{"compound": "orthorhombic PdGe", "system": "(010)-plane biaxial strain: +2%", "method": "PET-MAD-S 1.6 (machine-learned potential)", "V/N [Å³ per atom]": 16, "experiment": "unstrained PdGe (Pnma): volume = 15.75 Å³/atom (diffraction)"}
{"compound": "Ru3Ga4", "space_group": "C2/m", "system": "+1% biaxial strain in the (100) plane", "method": "PET-MAD-S 1.6 (machine-learned potential)", "V/N [Å³ per atom]": 16}